DFT results

Calculations on trigonal Al2 P1 Sb1 [P3m1, no. 156] with GGA-PBEsol yield a G_VRH of 33.94 GPa, a modulus of elasticity (Hill average) of 86.80 GPa, a single-crystal elastic constant C11 of 114.6 GPa, a single-crystal elastic constant C12 of 44.15 GPa and a single-crystal elastic constant C13 of 33.77 GPa. With GGA-PBEsol, we obtain for ScAlN2 [P3m1] (+2.4% biaxial strain in the (0001) plane) a G_VRH of 39.21 GPa, a modulus of elasticity (Hill average) of 104.2 GPa, a single-crystal elastic constant C11 of 262.9 GPa, a single-crystal elastic constant C12 of 133.8 GPa and a single-crystal elastic constant C13 of 134.1 GPa. With GGA-PBE, we obtain for CuInS2 [R-3m] a G_VRH of 13.51 GPa, a modulus of elasticity (Hill average) of 37.60 GPa, a single-crystal elastic constant C11 of 71.98 GPa, a single-crystal elastic constant C12 of 30.82 GPa and a single-crystal elastic constant C13 of 44.78 GPa. With GGA-PBEsol, we obtain for InGaN2 [R-3m] a G_VRH of 91.79 GPa, a modulus of elasticity (Hill average) of 238.7 GPa, a single-crystal elastic constant C11 of 327.0 GPa, a single-crystal elastic constant C12 of 169.2 GPa and a single-crystal elastic constant C13 of 96.71 GPa. With GGA-PBEsol, we obtain for hexagonal diamond silicon (external pressure of 8 GPa) a G_VRH of 60.82 GPa, a modulus of elasticity (Hill average) of 157.2 GPa, a single-crystal elastic constant C11 of 220.1 GPa, a single-crystal elastic constant C12 of 84.48 GPa, a single-crystal elastic constant C13 of 68.28 GPa and a single-crystal elastic constant C33 of 253.5 GPa. In experiments on Si (Fd-3m) at ambient pressure, the shear modulus is 68.1 GPa (isotropic-solid value) and the Young's modulus is 161 GPa (polycrystal, polysilicon). Calculations on rhombohedral magnesium germanium nitride (MgGeN2) [R-3m, no. 166] (+1.6% uniaxial strain parallel to [0001]) with GGA-PBEsol yield a G_VRH of 146.3 GPa, a modulus of elasticity (Hill average) of 347.9 GPa, a single-crystal elastic constant C11 of 448.0 GPa, a single-crystal elastic constant C12 of 111.7 GPa and a single-crystal elastic constant C13 of 38.18 GPa. Calculations on Al2PN [R3m] with GGA-PBEsol yield a G_VRH of 53.09 GPa, a modulus of elasticity (Hill average) of 137.6 GPa, a single-crystal elastic constant C11 of 178.2 GPa, a single-crystal elastic constant C12 of 63.48 GPa, a single-crystal elastic constant C13 of 69.40 GPa and a single-crystal elastic constant C33 of 270.1 GPa. With MACE-MPA-0 (machine-learned potential), we obtain for TiNb2 [P-3m1] a G_VRH of 24.50 GPa, a modulus of elasticity (Hill average) of 69.45 GPa, a single-crystal elastic constant C11 of 176.2 GPa, a single-crystal elastic constant C12 of 133.9 GPa, a single-crystal elastic constant C13 of 121.4 GPa and a single-crystal elastic constant C33 of 157.6 GPa. Calculations on antifluorite potassium selenide [Fm-3m, no. 225] with GGA-PBEsol yield a G_VRH of 8.77 GPa, a modulus of elasticity (Hill average) of 22.54 GPa, a single-crystal elastic constant C11 of 30.79 GPa, a single-crystal elastic constant C12 of 10.83 GPa, a single-crystal elastic constant C44 of 8.05 GPa and a highest Γ-point phonon frequency of the simulation cell of 152.9 cm⁻¹. With GFN1-xTB (tight binding), we obtain for Al4SbAs3 [I-42m] a G_VRH of 24.59 GPa, a modulus of elasticity (Hill average) of 65.90 GPa, a single-crystal elastic constant C11 of 89.46 GPa, a single-crystal elastic constant C12 of 58.29 GPa, a single-crystal elastic constant C13 of 58.34 GPa and a single-crystal elastic constant C33 of 88.64 GPa. With PET-OMAD-S (machine-learned potential), we obtain for defect chalcopyrite mercury thiogallate [I-4, no. 82] a G_VRH of 22.18 GPa, a modulus of elasticity (Hill average) of 55.87 GPa, a single-crystal elastic constant C11 of 56.37 GPa, a single-crystal elastic constant C12 of 25.42 GPa, a single-crystal elastic constant C13 of 31.96 GPa and a single-crystal elastic constant C33 of 58.10 GPa. With EAM (force field), we obtain for trigonal Ag1 Al1 Cu1 [P3m1, no. 156] a G_VRH of 37.22 GPa, a modulus of elasticity (Hill average) of 101.2 GPa, a single-crystal elastic constant C11 of 180.6 GPa, a single-crystal elastic constant C12 of 95.31 GPa, a single-crystal elastic constant C13 of 84.28 GPa and a single-crystal elastic constant C33 of 192.5 GPa. Calculations on 3C-SiC [F-43m] (at 10 GPa) with GGA-PBEsol yield a G_VRH of 195.4 GPa, a modulus of elasticity (Hill average) of 468.4 GPa, a single-crystal elastic constant C11 of 427.7 GPa, a single-crystal elastic constant C12 of 174.1 GPa and a single-crystal elastic constant C44 of 261.2 GPa. Measurements on SiC (F-43m) at ambient pressure find a C12 of 132 GPa (give or take 10). Measurements on SiC (cubic, F-43m) at ambient pressure find a C11 of 390 GPa and a C44 of 256 GPa. Measurements on SiC (zinc blende (3C, beta), F-43m) at ambient pressure find a shear modulus of 192 GPa (quoted earlier experiment). Measurements on SiC (β, F-43m) at ambient pressure find a Young's modulus of 400 GPa (ceramic). With GGA-PBEsol, we obtain for Sr [Fm-3m] a G_VRH of 6.45 GPa, a modulus of elasticity (Hill average) of 16.54 GPa, a single-crystal elastic constant C11 of 15.72 GPa, a single-crystal elastic constant C12 of 11.02 GPa, a single-crystal elastic constant C44 of 12.33 GPa and a polycrystalline Poisson's ratio ν (Hill average) of 0.281. Experiment gives it a shear modulus of 6.03 GPa (α (A1), 298 K), a Young's modulus of 15.69 GPa (fcc), a C11 of 14.7 GPa (single crystal, 298 K), a C12 of 9.9 GPa (single crystal, 298 K), a C44 of 9.9 GPa (from measured phonon spectra) and a Poisson's ratio of 0.284. Calculations on cubic Ag2 Ge1 Li1 [Fm-3m, no. 225] with PET-OMAD-S (machine-learned potential) yield a G_VRH of 23.37 GPa, a modulus of elasticity (Hill average) of 63.68 GPa, a single-crystal elastic constant C11 of 84.94 GPa, a single-crystal elastic constant C12 of 73.49 GPa, a single-crystal elastic constant C44 of 53.52 GPa and a polycrystalline Poisson's ratio ν (Hill average) of 0.363. With r²SCAN, we obtain for chalcopyrite GaAlAs2 a G_VRH of 45.81 GPa, a modulus of elasticity (Hill average) of 114.3 GPa, a single-crystal elastic constant C11 of 117.7 GPa, a single-crystal elastic constant C12 of 54.16 GPa and a single-crystal elastic constant C13 of 54.20 GPa. Calculations on potassium chloride (KCl) with PET-OMAD-S (machine-learned potential) yield a G_VRH of 9.80 GPa, a modulus of elasticity (Hill average) of 24.86 GPa, a single-crystal elastic constant C11 of 41.25 GPa, a single-crystal elastic constant C12 of 6.20 GPa, a single-crystal elastic constant C44 of 6.51 GPa and a polycrystalline Poisson's ratio ν (Hill average) of 0.268. Experimentally, it has a shear modulus of 10 GPa (cubic, polycrystal, 293 K), a Young's modulus of 24 GPa (single crystal, 298 K, forged), a C11 of 40.69 GPa (cubic, single crystal, 298 K), a C12 of 7.25 GPa (rocksalt), a C44 of 6.29 GPa (rocksalt) and a Poisson's ratio of 0.27 (cubic, polycrystal, 293 K). With PET-OMAD-S (machine-learned potential), we obtain for scheelite-type hafnium silicate a G_VRH of 113.9 GPa, a modulus of elasticity (Hill average) of 296.1 GPa, a single-crystal elastic constant C11 of 452.6 GPa, a single-crystal elastic constant C12 of 193.9 GPa, a single-crystal elastic constant C13 of 152.1 GPa and a single-crystal elastic constant C33 of 346.8 GPa. In the lab, HfSiO4 (I41/amd) shows a Young's modulus of 297 GPa (powder, nanoindentation). With GGA-PBEsol, we obtain for Zn2SSe [P3m1] (-1.5% biaxial strain in the (0001) plane) a G_VRH of 30.74 GPa, a modulus of elasticity (Hill average) of 81.52 GPa, a single-crystal elastic constant C11 of 122.1 GPa, a single-crystal elastic constant C12 of 61.37 GPa and a single-crystal elastic constant C13 of 47.16 GPa. Calculations on AlBNAs [R3m] with PET-OMat-S (machine-learned potential) yield a G_VRH of 96.79 GPa, a modulus of elasticity (Hill average) of 236.8 GPa, a single-crystal elastic constant C11 of 311.5 GPa, a single-crystal elastic constant C12 of 64.84 GPa, a single-crystal elastic constant C13 of 52.95 GPa and a single-crystal elastic constant C33 of 318.4 GPa. Calculations on TlYSe2 [R-3m] with GGA-PBEsol yield a G_VRH of 26.10 GPa, a modulus of elasticity (Hill average) of 65.59 GPa, a single-crystal elastic constant C11 of 78.84 GPa, a single-crystal elastic constant C12 of 22.51 GPa and a single-crystal elastic constant C13 of 30.91 GPa. Calculations on Heusler ScAu2In with PET-OMAD-S (machine-learned potential) yield a G_VRH of 29.60 GPa, a modulus of elasticity (Hill average) of 81.51 GPa, a single-crystal elastic constant C11 of 126.2 GPa, a single-crystal elastic constant C12 of 102.2 GPa, a single-crystal elastic constant C44 of 53.27 GPa and a polycrystalline Poisson's ratio ν (Hill average) of 0.377. With PET-MAD-S 1.6 (machine-learned potential), we obtain for TiSnC2 [P-4m2] a G_VRH of 59.81 GPa, a modulus of elasticity (Hill average) of 158.0 GPa, a single-crystal elastic constant C11 of 263.7 GPa, a single-crystal elastic constant C12 of 64.56 GPa, a single-crystal elastic constant C13 of 120.2 GPa and a single-crystal elastic constant C33 of 188.9 GPa. With GGA-PBEsol, we obtain for monoclinic Ca1 Mg2 Sb2 [C2/m, no. 12] a G_VRH of 27.46 GPa, a modulus of elasticity (Hill average) of 67.84 GPa, a polycrystalline Poisson's ratio ν (Hill average) of 0.235, a polycrystalline P-wave velocity of 4.476 km s⁻¹, a transverse wave speed cT in a polycrystalline solid of 2.633 km s⁻¹ and a θD^el of 286.6 K. When Ca1 Mg2 Sb2 (P-3m1) is measured, the longitudinal speed of sound is 4.33 km/s (polycrystal) and the transverse speed of sound is 2.716 km/s (polycrystal). With GGA-PBE, we obtain for cubic Ag1 Rh3 [Pm-3m, no. 221] a G_VRH of 81.38 GPa, a modulus of elasticity (Hill average) of 214.6 GPa, a highest Γ-point phonon frequency of the simulation cell of 213.5 cm⁻¹, a ΔE_mix vs. Fm-3m Rh and Fm-3m Ag of 277.3 meV atom⁻¹, a polycrystalline Poisson's ratio ν (Hill average) of 0.318 and a polycrystalline P-wave velocity of 5.144 km s⁻¹. With PET-OMAD-S (machine-learned potential), we obtain for tetragonal lanthanum nickel borocarbide (LaNi2B2C) [I4/mmm, no. 139] a G_VRH of 52.11 GPa, a modulus of elasticity (Hill average) of 141.2 GPa, a single-crystal elastic constant C11 of 256.0 GPa, a single-crystal elastic constant C12 of 124.6 GPa, a single-crystal elastic constant C13 of 110.4 GPa and a single-crystal elastic constant C33 of 251.8 GPa. Calculations on silver (Ag) with EAM (force field) yield a G_VRH of 29.86 GPa, a modulus of elasticity (Hill average) of 81.77 GPa, a single-crystal elastic constant C11 of 124.8 GPa, a single-crystal elastic constant C12 of 93.82 GPa, a single-crystal elastic constant C44 of 46.27 GPa and a polycrystalline Poisson's ratio ν (Hill average) of 0.369. In the lab, Ag (Fm-3m) shows a shear modulus of 30.3 GPa (fcc), a Young's modulus of 76 GPa (fcc, annealed), a C11 of 124 GPa (fcc, 298 K), a C12 of 92 GPa (cubic, single crystal, 298 K, adiabatic), a C44 of 46.12 GPa (fcc, single crystal, 300 K) and a Poisson's ratio of 0.37 (fcc, 298 K). Calculations on CdS [Cmc21] with PET-OMAD-S (machine-learned potential) yield a G_VRH of 16.58 GPa, a modulus of elasticity (Hill average) of 45.57 GPa, a highest Γ-point phonon frequency of the simulation cell of 293.9 cm⁻¹, a polycrystalline Poisson's ratio ν (Hill average) of 0.374, a polycrystalline P-wave velocity of 4.120 km s⁻¹ and a transverse wave speed cT in a polycrystalline solid of 1.850 km s⁻¹. Measurements on CdS (hexagonal, P63mc) find a shear modulus of 15 GPa (polycrystal, 293 K), a Young's modulus of 42 GPa (polycrystal, 293 K) and a Poisson's ratio of 0.38 (293 K, polycrystal average from single-crystal data). Measurements on CdS (hexagonal, point group 6mm, P63mc) find a transverse speed of sound of 1800 m/s (single crystal, shear mode). Measurements on CdS (wurtzite, P63mc) find a longitudinal speed of sound of 4.24 km/s. Calculations on cubic Cd3 Hg1 S4 [P-43m, no. 215] with PET-OMAD-S (machine-learned potential) yield a G_VRH of 16.47 GPa, a modulus of elasticity (Hill average) of 45.26 GPa, a highest Γ-point phonon frequency of the simulation cell of 278.0 cm⁻¹, an E_mix (ref. HgS and CdS, both F-43m) of 2.110 meV atom⁻¹, a polycrystalline Poisson's ratio ν (Hill average) of 0.374 and a polycrystalline P-wave velocity of 3.833 km s⁻¹. With PET-OMAD-S (machine-learned potential), we obtain for rhombohedral Ca1 Tl1 [R-3m, no. 166] a G_VRH of 15.76 GPa, a modulus of elasticity (Hill average) of 41.05 GPa, a single-crystal elastic constant C11 of 42.74 GPa, a single-crystal elastic constant C12 of 30.58 GPa, a single-crystal elastic constant C44 of 29.17 GPa and a polycrystalline Poisson's ratio ν (Hill average) of 0.302. With GGA-PBEsol, we obtain for tetragonal As1 B2 Sb1 [P-4m2, no. 115] (biaxially strained by +2% in the (100) plane) a G_VRH of 97.56 GPa, a modulus of elasticity (Hill average) of 222.7 GPa, a strain energy Es of 11.22 meV atom⁻¹, an average in-plane stress (tensile positive) of 5.617 GPa and a polycrystalline Poisson's ratio ν (Hill average) of 0.141. With GGA-PBEsol, we obtain for wurtzite ZnO [P63mc] (at 12 GPa) a G_VRH of 28.44 GPa, a modulus of elasticity (Hill average) of 81.43 GPa, a single-crystal elastic constant C11 of 237.9 GPa, a single-crystal elastic constant C12 of 185.2 GPa and a single-crystal elastic constant C13 of 172.2 GPa. Experimentally, ZnO (P63mc) at ambient pressure has a C11 of 209.7 GPa (single crystal, 300 K) and a C13 of 105.1 GPa (single crystal). Experimentally, ZnO (hexagonal, P63mc) at ambient pressure has a shear modulus of 45 GPa (293 K, polycrystal average from single-crystal data). Experimentally, ZnO (wurtzite, P63mc) at ambient pressure has a Young's modulus of 126 GPa (single crystal, average computed from measured stiffnesses). Experimentally, ZnO (zincite, P63mc) at ambient pressure has a C12 of 120 GPa (single crystal, 298 K).